ScB3N4 in P-4m2, in the AlB3N4 lattice by HSE06 -> theoretical band gap Eg 1.55 eV
SrLaZr2O6 in I-42m by HSE06 -> theoretical band gap Eg 0.00 eV
wurtzite indium monophosphide, -0.8% [11-20] uniaxial strain by HSE06 -> theoretical band gap Eg 1.42 eV; vs experiment: InP (P63mc): band gap = 1.42 eV (nanostructure, 300 K, photoluminescence)
FrAgS in Cmcm by HSE06 -> theoretical band gap Eg 2.65 eV
CaNiSi2 in C2/m by HSE06 -> theoretical band gap Eg 0.00 eV
FrRbCu2Te2 in C2/m by HSEsol -> theoretical band gap Eg 1.25 eV
CsRbAu2Se2 in Amm2 by evGW0@r2SCAN -> theoretical band gap Eg 3.32 eV
Pt5GeSi3 in Amm2 by PBEsol -> theoretical band gap Eg 0.00 eV
Mg2AgInSe4 in I-42m, (100) in-plane biaxial strain of +1.5%, no out-of-plane cell relaxation by DD-r2SCANH -> theoretical band gap Eg 2.58 eV
TlPbTeBr in R3m by PBEsol -> theoretical band gap Eg 0.73 eV
RhCuAl6 in Cmmm by HSE06 -> theoretical band gap Eg 0.00 eV
NaAgCdPbO4 in I-4 by HSE06 (remark: doubtful) -> theoretical band gap Eg 1.08 eV
calcium fluorotitanate in R-3 by HSE06 -> theoretical band gap Eg 7.13 eV
AgHg2Cu3 in P-3m1 by PBEsol -> theoretical band gap Eg 0.00 eV
MgLu2HfO6 in R-3, on the lattice of MgLa2HfO6 by PBEsol -> theoretical band gap Eg 3.63 eV
Cd2MgHg2ZnS6 in Cm, (001) biaxial strain, ε = -1% by DD-RSH-CAM -> theoretical band gap Eg 2.31 eV